Computed values

- Ba3Nb2TiO9 (space group P-3m1): SG4 volume 13.2 Å³ per atom
- PdTa₂ (space group P4/nmm, #129): PBEsol volume 16.6 Å³ per atom
- Cu₄GeMg₂SSe₇Si (space group Pm, #6): PBEsol volume 21.6 Å³ per atom
- Ti4Nb2CN5 (space group C2/m): PBEsol volume 9.8 Å³ per atom
- Ag₂CdMg₅Y₈ (space group I4/mmm, #139): r2SCAN volume 26.4 Å³ per atom
- Co₂IrTi₃ (space group P3̄m1, #164): SevenNet-0 (machine-learned potential) volume 14.0 Å³ per atom
- Au₃InSc₄ (space group C2/m, #12): PET-OMAD-S (machine-learned potential) volume 19.5 Å³ per atom
- CsF₆MgMnRb (space group Pmmm, #47): PBEsol volume 14.7 Å³ per atom
- In4TeS (space group C2/m): BLYP volume 36.1 Å³ per atom
- HfInMgZr (space group Pmmm, #47): PBEsol volume 20.9 Å³ per atom
- Al₄SSe₅ (space group Cm, #8): HSE06 volume 24.9 Å³ per atom
- AgO₂Pd (space group P2/m, #10): PBEsol volume 13.0 Å³ per atom
- LaBiO4 (space group I41/a): r2SCAN volume 15.0 Å³ per atom
- MgPb₄SSe₂Te₂ (space group I4mm, #107): PBEsol volume 28.9 Å³ per atom
- I₂S₂Zr (space group P1̄, #2): HSE06+D3 volume 31.7 Å³ per atom
- PdZrAs2 (space group P4/nmm): r2SCAN volume 17.6 Å³ per atom
- W2Ru3Pt (space group P1): r2SCAN volume 14.6 Å³ per atom
- CoMnNiSe₃ (space group P2₁/m, #11): rVV10 (remark: doubtful) volume 18.6 Å³ per atom
- Be₃GeLi₆Si₂ (space group Imm2, #44): PBEsol volume 11.9 Å³ per atom
- AgPSe (space group Pnma, #62): r2SCAN+SOC volume 22.8 Å³ per atom
- As₃Ca₂Li₈P (space group Pm, #6): r2SCAN volume 17.5 Å³ per atom
- BRu₆Ti₂ (space group Fm3̄m, #225): PET-MAD-S 1.6 (machine-learned potential) volume 13.5 Å³ per atom
- AlGaS₃ (space group Cmc2₁, #36): HSE06+D3 volume 19.7 Å³ per atom
- Y6SiC2I6 (space group C2/m): LDA volume 27.0 Å³ per atom
- Cd₂Mg₂SeTe₃ (space group Pm, #6): r2SCAN volume 32.6 Å³ per atom
- Ir₂NpSi₂ (space group P4/nmm, #129): PBEsol (remark: not the ground state) volume 16.3 Å³ per atom
- C₂Ni₃Pd₃ (space group C2, #5): PBEsol volume 11.2 Å³ per atom
- Y3Sc2 (space group R-3m): PBEsol volume 27.8 Å³ per atom
- KNdS₂ (space group R3̄m, #166): CHGNet 0.3.0 (machine-learned potential) volume 28.3 Å³ per atom [expt.: volume 27.39 Å³/atom (301 K, diffraction)]
- GaGeSe (space group C2/m, #12): rVV10 volume 25.4 Å³ per atom
- Ag₂Au₂Sn (space group C2/c, #15): HSEsol volume 17.9 Å³ per atom
- Au2Ag2SnBi (space group I4mm): SevenNet-0 (machine-learned potential) volume 22.2 Å³ per atom